First-principles data

compound, space group, system, functional, remark, calculated band gap Eg [eV], experiment
Ta3NbV (1 0 0) surface, "C2/m, monoclinic", 13.2 Å film, r²SCAN, -, 0.0, -
Cu2HfSeS2, "P2_1/m, monoclinic", -, HSE, -, 1.4, -
RhPtPd2Ga2, -, "(110) film, about 7 Å thick (on the ordered crystal's own axes)", r²SCAN, -, 0.0, -
Ti4SiBi2, -, "(101) film, about 9 Å thick (on the ordered crystal's own axes), with Zr for the outermost Ti", HSEsol, -, 0.0, -
Sc2RuSn, -, "(110) film, about 9 Å thick (on the ordered crystal's own axes)", GGA-PBEsol, -, 0.0, -
Cd4SSe3, "Amm2, orthorhombic", -, HSE, -, 1.6, -
IrPt, "P4/nmm, tetragonal", -, HISS+SOC, -, 0.0, -
SrMg2Ag2Sn2, "R-3m, rhombohedral", -, LDA, -, 0.0, -
Mg2Cd2S3Te (11-20) surface, "P3m1, trigonal", 8.4 Å film, LDA, -, 1.8, -
2H-tungsten ditelluride, -, "sheet, 4 layers", PBE0@PBE, -, 2.0, "WTe2 (6-layer polytype, Pmn21): band gap 0.03 eV (film, doped, 2 layers, 10 K, ARPES)"
NiAlP (1 1 0) surface, "F-43m, cubic", 7.7 Å film, HSE, -, 0.0, -
A15 Mo3Ge, -, -, TPSS, -, 0.0, "band gap 0 eV (a metal, no gap)"
Ti6GeSi2, P-62m, "(10-10) surface, 17.8 Å film", HSE, -, 0.0, -
W2STe3, "Pm, monoclinic", "sheet, 1 layer", LDA, doubtful: the gap is so narrow that the bands may be crossed or inverted, 0.0, -
CsPb2F5, "I4/mmm, tetragonal", -, HSE, -, 4.9, -
HfPd4In3, "I4/mmm, tetragonal", -, HSE, -, 0.0, -
Ag2Ga4As2Se3S, C2, -, GGA-PBEsol, -, 0.0, -
La2NiCuGe2, "P-6m2, hexagonal", -, HSE, -, 0.0, -
MoReSe4, "Pmmn, orthorhombic", "sheet, 4 layers", HSE06+D3(BJ), -, 0.0, -
MgIr8, -, "(110) film, about 12 Å thick ({100} on the underlying cubic axes), with Pt for the outermost Ir", GGA-PBEsol, -, 0.0, -
MoWPd4, "Pmmn, orthorhombic", -, mBEEF, -, 0.0, -
Li2PtBr6, "P-31m, trigonal", "sheet, 3 layers", HSE12s, -, 3.0, -
Rh2Si, "Pnma, orthorhombic", -, HSEsol, -, 0.0, -
Sc3Pt2Al, "Immm, orthorhombic", -, HISS+SOC, -, 0.0, -